* MnP-type palladium monogermanide (Pnma), (001) in-plane biaxial strain of -2.4%: GGA-PBEsol theoretical band gap Eg 0.0 eV
* perovskite cadmium metatitanate (Pnma): EV93 theoretical band gap Eg 2.4 eV [experimental value: band gap = 2.8 eV (powder, diffuse reflectance)]
* TaV2Rh3Ni6 (C2/m): HISS theoretical band gap Eg 0.0 eV
* CdZn₂SeTe₂ (P3m1), uniaxial strain ε = -0.75% along [11-20]: TPSSh theoretical band gap Eg 0.9 eV
* Ni₅PdAl₂ (I4/mmm): HSE theoretical band gap Eg 0.0 eV
* Au2Ni2In2BiSb (Pm): OFR2 theoretical band gap Eg 0.0 eV
* magnesium titanium trioxide (P4mm), in the MgHfO₃ lattice: PBE0 theoretical band gap Eg 4.8 eV [experimental value: unstrained MgTiO3 (R-3): band gap = 3.7 eV (298 K)]
* Y₃Ru₂Zn₄ (C2/m), (001) in-plane biaxial strain of +3%: HSE theoretical band gap Eg 0.0 eV
* Sr5Se2S2Te (Immm): M05 theoretical band gap Eg 4.0 eV
* TiRe₃S₄Se₄ (P3m1): DFT-LDA theoretical band gap Eg 0.0 eV
* germanium disulphide-II: WC theoretical band gap Eg 2.0 eV [experimental value: GeS2 (amorphous): optical gap = 3.15 eV]
* ordered Ba₀.₈Ca₀.₂O (I4/m), in the Sr₄CaO₅ lattice: r²SCAN theoretical band gap Eg 2.4 eV
* CdZrSi₂O₇ (C2): QSGW theoretical band gap Eg 7.1 eV
* Fe₆AlSi (P-6m2): WC theoretical band gap Eg 0.0 eV
* C14H10N4S4 (C2/m), -2.4% uniaxial strain along [001]: HSE06+D3(BJ) theoretical band gap Eg 0.0 eV
* Mg2BeCd3Te6 (P3m1): mBJ theoretical band gap Eg 2.0 eV